Calculated properties

tetrarooseveltite (bismuth orthoarsenate) / GGA-PBEsol / volume per atom: 12.7 Å^3/atom [measured: volume = 12.58 Å³/atom (diffraction)]
SrCu3O4 (Pm-3n) / r²SCAN / volume per atom: 11.4 Å^3/atom